[PBE+D3(BJ)] LaYGeI2 in R3m, +3% biaxial strain in the (0001) plane: length of lattice vector a = 4.438 angstrom, lattice constant c = 31.04 angstrom, ρ = 5.216 g/cm3, average nearest-neighbor distance = 3.091 angstrom, shortest La nearest-neighbour distance = 3.044 angstrom, longest La bond length in the first coordination shell = 3.288 angstrom
[r2SCAN meta-GGA] Pt2Ni2SiGe3 in Pm, -1.5% biaxial strain in the (010) plane: length of lattice vector a = 5.396 angstrom, lattice parameter b = 3.641 angstrom, lattice constant c = 5.893 angstrom, ρ = 10.81 g/cm3, average nearest-neighbor distance = 2.388 angstrom, shortest Si nearest-neighbour distance = 2.315 angstrom
[DFT-LDA] CrMn2GaN in P4/mmm, -2% biaxial strain in the (001) plane: length of lattice vector a = 3.640 angstrom, lattice constant c = 7.482 angstrom, ρ = 8.229 g/cm3, average nearest-neighbor distance = 1.978 angstrom, shortest Cr nearest-neighbour distance = 1.820 angstrom, longest Cr bond length in the first coordination shell = 1.820 angstrom
[DFT (PBEsol)] W3Al in Pm-3n: length of lattice vector a = 4.954 angstrom, ρ = 15.80 g/cm3, average nearest-neighbor distance = 2.550 angstrom
[PBE+D3(BJ)] ScVSe2Te2 in P-6m2: length of lattice vector a = 3.426 angstrom, lattice constant c = 13.62 angstrom, ρ = 6.107 g/cm3, average nearest-neighbor distance = 2.708 angstrom, shortest Sc nearest-neighbour distance = 2.899 angstrom, longest Sc bond length in the first coordination shell = 2.899 angstrom
[DFT (PBEsol)] Nb2CoCuSn2 in P3m1, +1.5% uniaxial strain along [1-100]: length of lattice vector a = 4.391 angstrom, lattice constant c = 5.969 angstrom, ρ = 9.184 g/cm3, average nearest-neighbor distance = 2.610 angstrom, shortest Cu nearest-neighbour distance = 2.531 angstrom, longest Cu bond length in the first coordination shell = 2.843 angstrom
[DFT (PBEsol)] Na6CSe in P-6m2: length of lattice vector a = 4.868 angstrom, lattice constant c = 8.750 angstrom, ρ = 2.116 g/cm3, average nearest-neighbor distance = 2.660 angstrom
[DFT (PBEsol)] Zn2GeSiN4 in Pc, +2.4% uniaxial strain along [001]: length of lattice vector a = 5.091 angstrom, lattice parameter b = 6.280 angstrom, lattice constant c = 5.466 angstrom, ρ = 5.463 g/cm3, average nearest-neighbor distance = 1.850 angstrom, shortest Si nearest-neighbour distance = 1.756 angstrom
[DFT (PBE)] Na16TbNi12 in I-43m: length of lattice vector a = 10.36 angstrom
[DFT (PBEsol)] ZrGeO4 in Cmmm, at 1.5 GPa: length of lattice vector a = 6.521 angstrom, lattice parameter b = 6.660 angstrom, lattice constant c = 3.055 angstrom, ρ = 5.702 g/cm3, average nearest-neighbor distance = 1.937 angstrom, shortest Zr nearest-neighbour distance = 2.056 angstrom
[DFT (PBEsol)] Y2InGaO6 in P-6m2: length of lattice vector a = 3.585 angstrom, lattice constant c = 11.80 angstrom, ρ = 5.794 g/cm3, average nearest-neighbor distance = 2.057 angstrom, shortest Y nearest-neighbour distance = 2.273 angstrom, longest Y bond length in the first coordination shell = 2.293 angstrom
[DFT (PBE)] Ca3Pd6NiP4 in C2/m: length of lattice vector a = 15.39 angstrom, lattice parameter b = 4.048 angstrom, lattice constant c = 9.271 angstrom, angle between the a and c axes of the conventional cell = 125.6 degrees
[DFT (PBEsol)] K2Si4O9 in P-1, -2.4% uniaxial strain along [100]: length of lattice vector a = 4.849 angstrom, lattice parameter b = 8.456 angstrom, lattice constant c = 12.24 angstrom, ρ = 2.355 g/cm3, average nearest-neighbor distance = 1.746 angstrom, shortest K nearest-neighbour distance = 2.635 angstrom [measured: unstrained K2Si4O9 (phase not stated): density = 2.335 g/cm³]
[DFT (PBEsol)] YInGa2Al2P6 in Cm, -2.4% biaxial strain in the (010) plane: length of lattice vector a = 14.55 angstrom, lattice parameter b = 4.056 angstrom, lattice constant c = 9.329 angstrom, ρ = 3.672 g/cm3, average nearest-neighbor distance = 2.368 angstrom, shortest Al nearest-neighbour distance = 2.308 angstrom
[DFT (PBE)] TiGe2O6 in C2, -2% biaxial strain in the (010) plane: length of lattice vector a = 9.470 angstrom, lattice parameter b = 5.150 angstrom, lattice constant c = 5.758 angstrom, ρ = 3.421 g/cm3, average nearest-neighbor distance = 1.766 angstrom, shortest Ge nearest-neighbour distance = 1.752 angstrom
[r2SCAN meta-GGA] VWGe2Si2 in P4/mmm: length of lattice vector a = 3.233 angstrom, lattice constant c = 7.960 angstrom, ρ = 8.708 g/cm3, average nearest-neighbor distance = 2.560 angstrom, shortest Ge nearest-neighbour distance = 2.598 angstrom, longest Ge bond length in the first coordination shell = 2.764 angstrom
[rev-vdW-DF2] GeSi2C2Sn in P3m1: length of lattice vector a = 3.095 angstrom, lattice constant c = 11.23 angstrom, ρ = 4.840 g/cm3, average nearest-neighbor distance = 2.051 angstrom
[DFT (PBE)] KLaZr2O6 in Pmma: length of lattice vector a = 5.840 angstrom, lattice parameter b = 8.337 angstrom, lattice constant c = 5.839 angstrom, ρ = 5.332 g/cm3, average nearest-neighbor distance = 2.190 angstrom, shortest O nearest-neighbour distance = 2.066 angstrom
[PBE+U] Eu3Au7B2 in P63/mmc: length of lattice vector a = 6.000 angstrom, lattice constant c = 15.31 angstrom
[PBE+D3(BJ)] BiSb3Te6 in Pm: length of lattice vector a = 7.453 angstrom, lattice parameter b = 4.301 angstrom, lattice constant c = 10.28 angstrom, ρ = 6.961 g/cm3, average nearest-neighbor distance = 3.032 angstrom
[DFT (PBE)] MgMn6Ga3As3 in P-6m2, +0.8% biaxial strain in the (0001) plane: length of lattice vector a = 5.172 angstrom, lattice constant c = 8.271 angstrom, ρ = 6.827 g/cm3, average nearest-neighbor distance = 2.569 angstrom, shortest Mn nearest-neighbour distance = 2.532 angstrom, longest Mn bond length in the first coordination shell = 2.662 angstrom
[DFT (PBE)] Pt2Pd2GeSi3 in Pm, -0.5% biaxial strain in the (001) plane: length of lattice vector a = 5.664 angstrom, lattice parameter b = 3.570 angstrom, lattice constant c = 6.155 angstrom, ρ = 10.14 g/cm3, average nearest-neighbor distance = 2.449 angstrom, shortest Si nearest-neighbour distance = 2.410 angstrom
[DFT (PBEsol)] Ni15Al4Ge in P4/mmm: length of lattice vector a = 3.521 angstrom, lattice constant c = 17.61 angstrom, ρ = 8.073 g/cm3, average nearest-neighbor distance = 2.487 angstrom, shortest Al nearest-neighbour distance = 2.485 angstrom, longest Al bond length in the first coordination shell = 2.499 angstrom
[PBE+U] Eu12Co6Sn in Im-3: length of lattice vector a = 10.46 angstrom
[DFT (PBE)] MgZn5O6 in Cm: length of lattice vector a = 11.99 angstrom, lattice parameter b = 3.294 angstrom, lattice constant c = 7.762 angstrom, ρ = 5.004 g/cm3, average nearest-neighbor distance = 1.997 angstrom, angle between the a and c axes of the conventional cell = 104.6 degrees
[DFT (PBEsol)] Mg2AgCd in Fm-3m: length of lattice vector a = 6.705 angstrom, ρ = 5.925 g/cm3, average nearest-neighbor distance = 2.903 angstrom, shortest Cd nearest-neighbour distance = 2.903 angstrom, longest Cd bond length in the first coordination shell = 2.903 angstrom
[DFT-LDA] KLaO2 in R-3m, +2.4% biaxial strain in the (10-10) plane: length of lattice vector a = 3.647 angstrom, lattice constant c = 18.57 angstrom, ρ = 4.801 g/cm3, average nearest-neighbor distance = 2.511 angstrom, shortest K nearest-neighbour distance = 2.814 angstrom, longest K bond length in the first coordination shell = 2.881 angstrom [measured: unstrained KLaO2 (R-3m): a = 3.7, c = 18.71 Å (diffraction); unstrained KLaO2 (α-NaFeO2 type, R-3m): density = 4.72 g/cm³ (X-ray density)]
[r2SCAN meta-GGA] HfZr2TiN4 in Pmm2, -1.5% biaxial strain in the (001) plane: length of lattice vector a = 3.127 angstrom, lattice parameter b = 4.434 angstrom, lattice constant c = 6.424 angstrom, ρ = 8.664 g/cm3, average nearest-neighbor distance = 2.196 angstrom, shortest Ti nearest-neighbour distance = 2.172 angstrom
[rev-vdW-DF2] CdSiSe2 in P-6m2, -3% uniaxial strain along [0001]: length of lattice vector a = 4.446 angstrom, lattice constant c = 12.19 angstrom, ρ = 4.751 g/cm3, average nearest-neighbor distance = 2.517 angstrom, shortest Cd nearest-neighbour distance = 2.702 angstrom, longest Cd bond length in the first coordination shell = 2.749 angstrom
[r2SCAN meta-GGA] In3GaTe2Se2 in F222, at 4.5 GPa: length of lattice vector a = 6.860 angstrom, lattice parameter b = 10.95 angstrom, lattice constant c = 11.15 angstrom, ρ = 6.566 g/cm3, average nearest-neighbor distance = 2.827 angstrom, shortest Ga nearest-neighbour distance = 3.295 angstrom
[DFT (PBEsol)] Pb2HfTiO6 in Fm-3m: length of lattice vector a = 8.022 angstrom, ρ = 9.479 g/cm3, average nearest-neighbor distance = 2.141 angstrom, shortest Pb nearest-neighbour distance = 2.837 angstrom, longest Pb bond length in the first coordination shell = 2.837 angstrom
[r2SCAN meta-GGA] HfSnS3O in Cm, +1.2% uniaxial strain along [010]: length of lattice vector a = 8.102 angstrom, lattice parameter b = 8.579 angstrom, lattice constant c = 7.277 angstrom, ρ = 5.394 g/cm3, average nearest-neighbor distance = 2.238 angstrom, shortest Hf nearest-neighbour distance = 1.913 angstrom